Simulation summary

r²SCAN run on AlB₈Hf₂Ta in P6/mmm, #191 finished: resistivity at 300 K = 13.9 μΩ cm
PBEsol run on HfSiTa in Fmmm, #69 finished: resistivity at 300 K = 27.9 μΩ cm
r²SCAN run on NbPd₂W in Pmmm, #47 finished: resistivity at 300 K = 13.8 μΩ cm
r²SCAN run on GeNi₂Ti in P6₃/mmc, #194 finished: resistivity at 300 K = 40.0 μΩ cm
PBEsol run on As₂C₂Ti₃Zr in P3m1, #156, lattice fixed to that of Ti₃TaC₂As₂ finished: resistivity at 300 K = 34.6 μΩ cm
r²SCAN run on NbTa₂W₃ in P2/m, #10 finished: resistivity at 300 K = 8.6 μΩ cm
r²SCAN run on Ca3Y in Pm-3m finished: resistivity at 300 K = 34.1 μΩ cm
r²SCAN run on CaGe₂Rh₂Sr in P4mm, #99 finished: resistivity at 300 K = 43.7 μΩ cm
r²SCAN run on PtSi₃Sr in I4mm, #107 finished: resistivity at 300 K = 23.2 μΩ cm
PBEsol run on CMoNNb in P-6m2, #187 finished: resistivity at 300 K = 47.6 μΩ cm
r²SCAN run on HfTi5C3N3 in P4mm finished: resistivity at 300 K = 25.8 μΩ cm
PBEsol run on ordered Hf₀.₅Ti₀.₅B₂ in P6/mmm, #191, (2,2) superlattice finished: resistivity at 300 K = 6.2 μΩ cm
PBEsol run on HfP₂ScTi₂ in I4mm, #107 finished: resistivity at 300 K = 29.9 μΩ cm
r²SCAN run on Al₃CuLu₂ in Cm, #8 finished: resistivity at 300 K = 31.8 μΩ cm
PBEsol run on rock-salt titanium mononitride, +3.6% shear, axes [001] and [110] finished: resistivity at 300 K = 14.1 μΩ cm [expt.: unstrained TiN (face-centred cubic, Fm-3m): resistivity 21.7 μΩ cm]
r²SCAN run on AgIn₂Zr in P4/mmm, #123 finished: resistivity at 300 K = 14.8 μΩ cm
r²SCAN run on Zn3GaO4 in I-42m finished: resistivity at 300 K = 18.5 μΩ cm
r²SCAN run on Al2Ir in C2/m finished: resistivity at 300 K = 28.1 μΩ cm
PBEsol run on Ni₂P₂Zr in P-3m1, #164 finished: resistivity at 300 K = 18.2 μΩ cm
PBEsol run on AgTi in P-6m2, #187, (3,3) superlattice finished: resistivity at 300 K = 52.6 μΩ cm
PBEsol run on RuAl (ruthenium aluminide) in P4/mmm, #123 finished: resistivity at 300 K = 6.6 μΩ cm [expt.: RuAl (Pm-3m): resistivity 14.3 μΩ cm (polycrystal, 300 K, van der Pauw)]
PBEsol run on CLa₄S₂Se in P2/m, #10, lattice fixed to that of Y₄CSeS₂ finished: resistivity at 300 K = 34.7 μΩ cm
r²SCAN run on Mo₂W in Cmcm, #63 finished: resistivity at 300 K = 5.9 μΩ cm
r²SCAN run on B₂RhRu₂Y in Cmmm, #65 finished: resistivity at 300 K = 32.9 μΩ cm
r²SCAN run on TiMoSb in I4mm finished: resistivity at 300 K = 59.0 μΩ cm
PBEsol run on C₂Hf₄SSi in P-6m2, #187 finished: resistivity at 300 K = 39.6 μΩ cm
r²SCAN run on AlGa₂Ni₃ in P-3m1, #164 finished: resistivity at 300 K = 8.6 μΩ cm
PBEsol run on CdPdTi₆ in Pm-3, #200 finished: resistivity at 300 K = 56.6 μΩ cm
r²SCAN run on La₂PdSn₃ in Cm, #8 (remark: doubtful) finished: resistivity at 300 K = 201.3 μΩ cm
r²SCAN run on Al₅CuTi in P4/mmm, #123 finished: resistivity at 300 K = 21.7 μΩ cm
r²SCAN run on Zr3VN4 in Pmm2 finished: resistivity at 300 K = 63.0 μΩ cm
r²SCAN run on BaMgAg2In in I-4m2 finished: resistivity at 300 K = 22.1 μΩ cm